Calculated properties

Crystal & Space group & System & Method & Remark & Result & experimental value \\
\hline
AuCuS & Cmcm, orthorhombic & - & GGA-PBEsol & - & density of states within about 0.2 eV of the Fermi level 0.074 states/eV per atom & - \\
wurtzite ZnTe & - & - & GGA-PBEsol & - & volume 28 Å³ per atom & volume 27.59 Å³/atom (diffraction) \\
Hf3Ti2Se9Te & P3m1, trigonal & -3% uniaxial strain parallel to [11-20] & rev-vdW-DF2 & - & energy relative to the unstrained cell 7.192 meV/atom; uniaxial stress, positive in tension -3.175 GPa & - \\
Co4AgAl5 & P4/mmm, tetragonal & - & optB88-vdW & doubtful: it includes the strain energy of another functional's geometry & formation energy -0.5 eV per atom & - \\
ZrMoSiC3 & P3m1, trigonal & - & HSE06 & - & calculated band gap 0.0 eV & - \\
Co6NiTa2V2 & P3m1 & -4.5% biaxial strain in the (0001) plane, other dimensions held & r²SCAN & - & calculated band gap 0.0 eV & - \\
Sc2AlSe & R3m, rhombohedral & - & PET-MAD-S 1.6 (machine-learned potential) & - & formation energy -1.0 eV per atom & - \\
GaLuO3 & P2/m, monoclinic & - & GGA-PBEsol & - & density 5.160 g/cm³; mean distance to the nearest neighbour 1.881 Å; lattice constant a 5.297 Å; lattice constant b 3.350 Å; lattice constant c 10.62 Å; β of the conventional cell 91.62 ° & GaLuO3 (phase not stated): density 8.8 g/cm³ \\
WSSe & P-6m2, hexagonal & biaxially strained by +1% in the (0001) plane & r²SCAN+D3(BJ) & - & calculated smallest direct gap 0.859 eV & WSSe (alloy, P63/mmc): optical gap 1.77 eV (1 layer, micro-photoluminescence peak) \\
Ca2Ni6GaC & R-3m, rhombohedral & - & MACE-MPA-0 (machine-learned potential) & without LO-TO splitting & highest zone-center phonon frequency 592 cm⁻¹ & - \\
Ba2TlNbO6 & R-3 & +1.6% uniaxial strain along [0001], other dimensions held & GGA-PBEsol & doubtful & hole mass (harmonic mean over directions) 0.784 m_e & - \\
Ti3Co5Al2 & P4/mmm, tetragonal & - & r²SCAN & - & density of states within about 0.2 eV of the Fermi level 0.354 states/eV per atom; spin polarisation near the Fermi level 78.57 %; largest spin moment on one atom 1.334 μB & - \\
C3H3BrN2O3 & P21/m, monoclinic & biaxially strained by -0.5% in the (001) plane & r²SCAN+D3(BJ) & - & mean electron effective mass 4.29 electron masses & - \\
PbMgSe2 & P4/mmm & - & TASK & - & density of states within about 0.2 eV of the Fermi level 0.178 states/eV per atom & - \\
Bi6Se4S2Te3 & P-1, triclinic & - & r²SCAN+D3(BJ) & - & hole mass (harmonic mean over directions) 0.441 m_e; energy relative to the Cm order 0.177 meV/atom & - \\
C6H6AlIO2 & P-1, triclinic & pressure: 2 GPa & rev-vdW-DF2 & doubtful & hole mass (harmonic mean over directions) 2.109 m_e & - \\